Computed values

ZrP$_{2}$O$_{6}$H$_{2}$ (space group P-3m1, #164), in the ZrP$_{2}$O$_{6}$F$_{2}$ lattice / r²SCAN+D3(BJ) / bulk elastic modulus: 28 GPa
Pt4S5Te3 (space group Pm) / r²SCAN+D3(BJ) / volume: 21 A^3/atom
Ag$_{3}$Pd$_{3}$InSb (space group Imm2, #44), under biaxial strain of -2.4% in the (010) plane / HSE06 / D(E) averaged from about 0.2 eV below to about 0.2 eV above E$_{F}$: 0.297 states/eV per atom / energy relative to the unstrained structure: 12.02 meV per atom / average in-plane stress (σ$_{xx}$ + σ$_{yy}$)/2 (tensile > 0): -4.841 GPa
ZrNb$_{2}$Ti$_{3}$Ge$_{2}$Si (space group Amm2, #38) / PBEsol / D(E) averaged from about 0.2 eV below to about 0.2 eV above E$_{F}$: 0.355 states/eV per atom
In$_{2}$Al$_{4}$As$_{3}$P$_{3}$ (space group P3m1, #156) / PBEsol / transverse elastic wave velocity in the polycrystal: 3.084 km s⁻¹ / Debye characteristic temperature from elastic data: 358.4 K
HfZr2Pt4Bi4 (space group I-42m) / revPBE0 / calculated electronic band gap: 1.2 eV
La$_{2}$V$_{2}$C$_{3}$ (space group C2/m, #12) / PBEsol / E$_{f}$: -0.3 eV atom⁻¹
Pb$_{5}$SnS$_{3}$Te$_{3}$ (space group P3m1, #156), uniaxial [0001] strain of -2.4% / PBEsol / volume: 29 A^3/atom
VCr$_{2}$ (space group P2$_{1}$/m, #11) / PBEsol / volume: 12 A^3/atom
Nb$_{3}$MoRu$_{2}$ (space group P4/mmm, #123), +1.5% uniaxial deformation along [001], cell otherwise fixed / PBEsol / energy relative to the unstrained structure: 3.647 meV per atom / uniaxial tensile stress (negative in compression): 5.628 GPa
CrFe2Ru (space group I-4m2) / r2SCAN (remark: doubtful) / magnetization M: 0.9 Bohr magnetons per atom
SrCo$_{2}$Al$_{9}$ (space group P6/mmm, #191) / PBEsol / D(E) averaged from about 0.4 eV below to about 0.4 eV above E$_{F}$: 0.206 states/eV per atom
MgPd$_{2}$ (space group Pnma, #62) / PET-OMat-S (machine-learned potential) / volume: 16 A^3/atom
Cu$_{2}$CdGeTe$_{4}$ (space group I-42m, #121), under biaxial strain of +2.4% in the (001) plane / r2SCAN / length of lattice vector a: 6.332 Å / lattice parameter c: 11.64 Å / mass density: 5.854 g cm⁻³ / mean nearest-neighbour distance: 2.633 Å / shortest bond length from Cu to its first coordination sphere: 2.591 Å / longest Cu bond length in the first coordination shell: 2.591 Å; vs measured: unstrained Cu2CdGeTe4 (I-42m): a = 6.13 Å; unstrained Cu2CdGeTe4 (tetragonal, I-42m): density = 6.05 g/cm³
KAlTe$_{2}$ (space group P4$_{2}$/m, #84), under biaxial strain of +3% in the (001) plane / HSE06 / calculated min. direct gap: 3.195 eV / hole conductivity effective mass (directional harmonic mean): 1.034 m₀ / energy relative to the unstrained structure: 2.558 meV per atom / average in-plane stress (σ$_{xx}$ + σ$_{yy}$)/2 (tensile > 0): 0.264 GPa
Zr$_{3}$Au$_{5}$ (space group P4/mmm, #123) / PET-OMat-S (machine-learned potential) / volume: 19 A^3/atom
AgSb$_{2}$F$_{12}$ (silver(II) hexafluoroantimonate) (space group P-1, #2) / PBEsol+D3(BJ) / D(E) averaged from about 0.4 eV below to about 0.4 eV above E$_{F}$: 0.252 states/eV per atom
TaRhPtZn (space group I-4m2) / PET-OMat-S (machine-learned potential) / lowest Γ-point phonon frequency excluding acoustic modes (imaginary reported as negative): 121.2 cm⁻¹
InAl$_{3}$N$_{4}$ (space group Pm, #6) / r2SCAN / calculated electronic band gap: 2.6 eV
FeRhIr$_{4}$ (space group Amm2, #38) / r2SCAN / magnetization M: 0.5 Bohr magnetons per atom
W$_{3}$Pt$_{2}$Ni (space group P4/mmm, #123) / MS-B86bl / D(E) averaged from about 0.2 eV below to about 0.2 eV above E$_{F}$: 0.669 states/eV per atom
Ba$_{2}$CaF$_{6}$ (space group I4/mmm, #139) / HSE06 / E$_{f}$: -3.9 eV atom⁻¹
Fe$_{2}$Ni$_{3}$Cu (space group P4/mmm, #123), under biaxial strain of -0.75% in the (110) plane / PBEsol+DMFT / max. long-lived d moment (PM state): 2.079 μ_B / largest instantaneous d-shell moment m$_{inst}$: 2.499 μ_B
Y$_{2}$Cr$_{2}$C$_{3}$ (space group C2/m, #12), under biaxial strain of +2% in the (001) plane / HSE06 / D(E) averaged from about 0.2 eV below to about 0.2 eV above E$_{F}$: 0.367 states/eV per atom / energy relative to the unstrained structure: 9.925 meV per atom / average in-plane stress (σ$_{xx}$ + σ$_{yy}$)/2 (tensile > 0): 5.889 GPa
HfZr$_{2}$GeO$_{8}$ (space group Cmmm, #65) / DD-PBE0 / calculated min. direct gap: 4.265 eV
ScPd$_{6}$Ge$_{2}$ (space group P-62m, #189) / PBEsol / bulk elastic modulus: 161 GPa
B$_{5}$AlN$_{4}$P$_{2}$ (space group R3, #146), under biaxial strain of +1% in the (0001) plane / HSE06 / length of lattice vector a: 4.983 Å / lattice parameter c: 15.02 Å / mass density: 3.069 g cm⁻³ / mean nearest-neighbour distance: 1.634 Å / shortest bond length from B to its first coordination sphere: 1.481 Å / longest B bond length in the first coordination shell: 1.691 Å
NiPbH$_{6}$ (space group R-3m, #166) / B1WC / volume: 9 A^3/atom
KAgPtF6 (space group P312) / B3LYP / calculated min. direct gap: 4.438 eV / median optical transition energy: 10.77 eV
Ru$_{2}$Hf$_{2}$C$_{3}$ (space group C2/m, #12), uniaxial [001] strain of +2.25% / r2SCAN / calculated electronic band gap: 0.0 eV
In2ZrCl6 (space group R-3), on the lattice of In2ZrBr6 / LDA / hole conductivity effective mass (directional harmonic mean): 1.028 m₀
Sr$_{3}$PtAl$_{2}$InSb$_{2}$ (space group Amm2, #38) / PBEsol / volume: 26 A^3/atom